Simulation summary

formula & space group & case & functional & remark & result & experiment \\
\hline
cubic O2Zn & - & lithium-on-zinc substitution (LiZn), substituted fraction x = 1/16 & r2SCAN meta-GGA & - & lattice constant a 4.860 Å; mean distance from the doped site to its 6 nearest neighbours 2.108 Å; change in volume per atom -0.756 % & - \\
NiPt5 & P-62m & - & HISS & - & density of states within about 0.2 eV of the Fermi level 0.635 states/eV per atom; spin polarisation near the Fermi level -65.38 %; largest spin moment on one atom 1.143 μB & - \\
Al15AsMn16 & Fm-3m & - & DFT (PBEsol) & - & density of states within about 0.4 eV of the Fermi level 0.969 states/eV per atom; spin polarisation near the Fermi level -76.46 %; largest spin moment on one atom 1.706 μB & - \\
Hg2Se3Zn & P3m1 & - & r2SCAN meta-GGA & - & lattice constant a 4.235 Å; lattice constant c 10.50 Å & - \\
Cu3RuY4 & P4/mmm & (110) surface, t_film = 9.6 Å & DFT-LDA & - & work function 2.91 eV & - \\
Ga4MgO8Zn & R3m & neutral gallium vacancy (VGa) (6-fold site), 56 atoms per supercell & optB88-vdW & - & net spin moment of the cell 3.001 μB; largest spin moment on one atom 0.486 μB & - \\
SSn3Zr5 & P63/mcm & neutral zirconium vacancy (VZr) (17-fold site), 36-atom cell, chemical potentials of the pure elements & OFR2 & doubtful: it includes the strain energy of another functional's geometry & formation energy 2.33 eV & - \\
Au4Sc5Zr & P4/mmm & (110) surface, t_film = 7.0 Å & HSE06 hybrid DFT & doubtful: it includes the strain energy of another functional's geometry & surface energy 1.25 J/m² & - \\
FeW3 & Fm-3m & Cu substituting for W (next to 8 W), 1 in 24 & r2SCAN meta-GGA & - & density of states within about 0.4 eV of the Fermi level 0.605 states/eV per atom; spin polarisation near the Fermi level 27.60 %; net spin moment of the cell 16.41 μB; largest spin moment on one atom 2.455 μB & - \\
Mo3Ni2N & P4132 & neutral Mo vacancy, 24-atom cell & DFT (PBEsol) & - & density of states within about 0.4 eV of the Fermi level 0.785 states/eV per atom & - \\
NiSbYb half-Heusler & - & copper-on-nickel substitution (CuNi), substituted fraction x = 1/8 & r2SCAN meta-GGA & doubtful & substitution energy -0.33 eV & - \\
FeLaO3 & R-3c & - & DFT (PBEsol) & - & volume 11.2 Å³ per atom & FeLaO3 (Pnma): volume 12.14 Å³/atom (275 K, diffraction) \\
HfMoSi4 & P4/mmm & (110) surface, t_film = 9.1 Å & MACE-MPA-0 (machine-learned potential) & - & surface energy 1.67 J/m² & - \\
CoIr5Rh4 & P4/mmm & silver-on-iridium substitution (AgIr) (site 2 of 3), 10% Ag substitution & r2SCAN meta-GGA & - & lattice constant a 2.704 Å; lattice constant c 18.92 Å; mean distance from the doped site to its 12 nearest neighbours 2.706 Å; change in volume per atom 1.024 % & - \\
Au2Cu3Pt & C2/m & - & DFT (PBEsol) & - & density of states within about 0.4 eV of the Fermi level 0.312 states/eV per atom & - \\
GePt2Si & Pmc21 & - & HISS & - & density of states within about 0.4 eV of the Fermi level 0.190 states/eV per atom & - \\
InO3Sb & R3m & (11-20) surface, t_film = 5.9 Å & HSE06 hybrid DFT & doubtful: the cells may differ in a second way, such as a distortion that only some of them made, so their differences needn't come from the stated change & theoretical smallest direct gap 4.298 eV & - \\
Sb2Sc2YZr & I4mm & (100) surface, t_film = 8.3 Å & r2SCAN meta-GGA & - & surface energy 1.21 J/m² & - \\
LiN3 & R-3m & (11-20) surface, t_film = 4.9 Å & r2SCAN meta-GGA & - & theoretical smallest direct gap 4.091 eV & - \\
Be3N2 & - & (10-10) film, about 7 Å thick & r2SCAN meta-GGA & - & electron affinity 1.91 eV & - \\
GeHfTi & P4/nmm & neutral titanium-on-germanium antisite defect (TiGe), 24 atoms per supercell & DFT (PBEsol) & - & density of states within about 0.4 eV of the Fermi level 0.824 states/eV per atom & - \\
Mg3S8Zn5 & P3m1 & arsenic-on-sulfur substitution (AsS) (site 5 of 8), substituted fraction x = 1/24 & r2SCAN meta-GGA & - & substitution energy 3.77 eV & - \\
AlAu5 & P-62m & (10-10) surface, t_film = 17.2 Å & DFT (PBEsol) & - & density of states within about 0.2 eV of the Fermi level 0.357 states/eV per atom & - \\
Co7Ni2 & P-31m & (10-10) surface, t_film = 11.0 Å & r2SCAN meta-GGA & - & theoretical band gap 0.00 eV & - \\
Ta5Ti & P21/m & - & DFT (PBEsol) & - & density of states within about 0.4 eV of the Fermi level 1.426 states/eV per atom & - \\
Y5As3 & P63/mcm & Sc substituting for Y (15-fold site), 1 in 20 & PET-MAD-S 1.6 (machine-learned potential) & - & substitution energy 0.33 eV & - \\
PdSn2 & Fm-3m & neutral tin-on-palladium antisite defect (SnPd), 24 atoms per supercell & DFT (PBEsol) & doubtful & density of states within about 0.4 eV of the Fermi level 0.479 states/eV per atom & - \\
AgBHg2Se4 & I-4 & (100) surface, t_film = 14.4 Å & r²SCAN+D4 & - & theoretical smallest direct gap 0.717 eV & - \\
LaAlGe2 & - & (001) film, about 7 Å thick (on the ordered crystal's own axes), with Cu for the outermost Al & HSE12s+SOC & doubtful: this k-mesh is coarse for a metal & work function 3.99 eV & - \\
Zn4S3Te & P-4m2 & neutral Zn-on-Te antisite, 32-atom cell & DFT (PBEsol) & - & theoretical widest gap near the Fermi level 0.588 eV; theoretical gap between filled and empty levels 0.588 eV & - \\
B3CoW3 & Cmcm & neutral boron vacancy (VB) (9-fold site), 42 atoms per supercell & r2SCAN meta-GGA & - & density of states within about 0.4 eV of the Fermi level 0.434 states/eV per atom & - \\
CuSeTe & P213 & - & HSE06 hybrid DFT & - & theoretical band gap 0.00 eV & CuSeTe (phase not stated): band gap 0 eV (a metal, no gap) \\